compound, space group, case, method, result, experiment
AuScO2, P63/mmc, -, HSE06, computed electronic band gap 3.01 eV, -
Ni2SbAsO6, P-1, -, r2SCAN+U+rVV10, shear modulus 74 GPa; modulus of elasticity in tension 186 GPa, -
ordered Ba0.25Ca1.75Hf3O8, "Cm, No. 8", -, r²SCAN, formation energy -3.61 eV atom⁻¹, -
ordered ZnSn0.5Si0.5P2, "I-4, No. 82", -, "an optimally tuned hybrid (PBE-based, with a spin-orbit correction)", "offset of the lowest direct gap above the band gap, calculated with the optimally tuned hybrid 0.22 eV", -
GdNi(SO4)(OH)3, Pnma, -, r2SCAN+U, volume per atom 10.2 A^3/atom, "volume 10.25 Å³/atom (223 K, diffraction)"
ordered MgSnAs1.5P0.5, "C2, No. 5", -, r2SCAN+rVV10, computed smallest direct gap 1.18 eV, -
C40 TaSi2, "P6_422, No. 181", (0001) slab, the study of adsorption in HSE06 (starting from r2SCAN's structures), hybrid-DFT (HSE06) adsorption energy for *H -0.439 eV, -
NaSr3NbO6, R-3c, (11-20) surface, r²SCAN, surface energy per unit area 0.98 J/m^2, -